AgAl3Bi2Se2 in P-4m2 by GGA-PBEsol => atomic volume 27.9 Å3/atom
Mg2SnS4 in I-42m, #121, +3.6% (100) biaxial strain, out-of-plane dimension fixed by HSE06 hybrid DFT => avg. NN distance r_NN 2.432 Å, shortest S–X distance (X in the first shell) 2.407 Å, longest S–X distance (X = first-shell neighbor) 2.498 Å
MgHgZn2Te4 in Amm2, #38, +1% (010) biaxial strain by HSE06 hybrid DFT => lattice parameter a 4.509 Å, b lattice parameter 8.831 Å, c 12.88 Å, mass density 5.609 g/cc, avg. NN distance r_NN 2.719 Å, shortest Mg–X distance (X in the first shell) 2.794 Å
MoCo3Si4 in R3, #146 by WC (remark: doubtful: it includes the strain energy of another functional's geometry) => E_form -0.49 eV/atom
MgRuIn in Amm2, #38, -3.6% (001) biaxial strain by OFR2 (remark: doubtful: the average over energy may be far from the value at the Fermi level itself, and can even change the other way) => DOS near E_F (about ±0.2 eV) 0.442 states/eV per atom
NdRh6Ge4 in P-6m2, at 16 GPa by PBEsol+DMFT => largest long-lived d-shell local moment in the paramagnetic state 0.049 μB, instantaneous d-shell moment (maximum over sites) 1.181 μB, ratio of the quasiparticle effective mass to the band mass 1.086
MnCu2Ga in F-43m by r2SCAN meta-GGA => calculated bandgap energy 0.00 eV
D019 WCo3 in P63/mmc, #194, ferromagnetic by TM => net magnetic moment μ 0.24 μB/atom
Co2CuAl in P4/mmm, #123 by EAM (force field) => Hill shear modulus 35.55 GPa, polycrystalline Young's modulus (Hill) 93.95 GPa, C11 106.9 GPa, C12 81.61 GPa, C13 73.09 GPa, C33 120.5 GPa
C5H11NO2 in P21/c, at 6 GPa by optB88-vdW (remark: doubtful) => conduction-band effective mass 4.17 m_e
C6F4BrNO in P21, #4 by r2SCAN+D3(BJ) => mass density 2.342 g/cc, avg. NN distance r_NN 1.360 Å, lattice parameter a 7.903 Å, b lattice parameter 4.518 Å, c 10.43 Å, cell angle beta (conventional cell) 100.8 °
Cd4Hg3Se3Te4 in R3m, #160 by PET-OMAD-S (machine-learned potential) => E_form -0.33 eV/atom
Cr3Zn in Cmmm by HSE06 hybrid DFT (remark: without LO-TO splitting) => top zone-centre optical mode 329 cm⁻¹
SiBr4 in C2/c, #15, P = 8 GPa by HSE06+D3 => atomic volume 24.1 Å3/atom; vs measured: SiBr4 (P21/c) at ambient pressure: volume = 33.91 Å³/atom (147 K, diffraction)
Mn2Pt2Ni5 in C2/m, #12 by GGA-PBEsol => atomic volume 12.1 Å3/atom
FeCo2Ga3 in P4/mmm, #123 by GGA-PBEsol => DOS near E_F (about ±0.2 eV) 0.634 states/eV per atom, spin polarization around the Fermi energy -24.59 %, Hill shear modulus 97.39 GPa, polycrystalline Young's modulus (Hill) 251.7 GPa, C11 284.9 GPa, C12 167.7 GPa
PbCdTeSe in P4/mmm, #123 by HSE06 hybrid DFT => DOS near E_F (about ±0.2 eV) 0.103 states/eV per atom
KNiCl3 in Pm-3m, #221 by HSE03 (remark: not the ground state; doubtful) => calculated bandgap energy 0.00 eV
CrMn2Pt in Fm-3m, #225 by MS-PBEl (remark: doubtful) => E_form -0.35 eV/atom
Sr8Ir4Fe3Co in R3m, on the lattice of Sr8Ir4CoPt3 by DFT-LDA => net magnetic moment μ 0.58 μB/atom
TaMnCoRh in I-4m2, #119 by TM => net magnetic moment μ 0.00 μB/atom
ordered PtSi0.25Ge0.75 in Pmm2, #25, in the unit cell of Sn4SiGe3 by vdW-DF-cx => DOS near E_F (about ±0.2 eV) 1.108 states/eV per atom
Ga2Te2ClBr in Cm, #8 by r2SCAN+D3(BJ) => hole effective mass (harmonic mean over directions) 0.512 m_e
Cu2CdGeS2Te2 in Ama2, +2.4% biaxial strain in the (100) plane, other dimensions held by r2SCAN meta-GGA => DOS near E_F (about ±0.4 eV) 0.144 states/eV per atom, strain energy per atom 11.52 meV/atom, ⟨σ_∥⟩ (tension positive) 3.092 GPa
Cu2MnSiS3Se in Cm, at 2.5 GPa by r2SCAN meta-GGA => atomic volume 18.5 Å3/atom
Zr5Al3 in I4/mcm, #140, uniaxial strain ε = -2.25% along [001] by MACE-MPA-0 (machine-learned potential) => strain energy per atom 4.327 meV/atom, uniaxial stress (+ tensile, − compressive) -2.994 GPa
ζ-FeZn13, +2.4% (001) biaxial strain by HSE12s => calculated bandgap energy 0.00 eV
Ag12CuIn3 in P4/mmm, #123, uniaxial strain ε = -1.2% along [110] by GGA-PBEsol (remark: doubtful) => strain energy per atom 0.872 meV/atom
Mn2HgC in R-3m, #166 by optB86b-vdW => DOS near E_F (about ±0.2 eV) 0.547 states/eV per atom, Fermi velocity averaged over the Fermi surface 2.909 10⁵ m/s, spin polarization around the Fermi energy -47.00 %, maximum local spin moment 2.380 μB
HfTiVSe6 in Cm, -3% uniaxial strain along [010] by HSE06+D3(BJ) => net magnetic moment μ 0.17 μB/atom
BaSnSb2O8 in C2/m, #12 by r2SCAN meta-GGA (remark: doubtful) => hole effective mass (harmonic mean over directions) 2.470 m_e
TaSn2S4Se2 in C2/m, #12 by r2SCAN+rVV10 => DOS near E_F (about ±0.2 eV) 0.196 states/eV per atom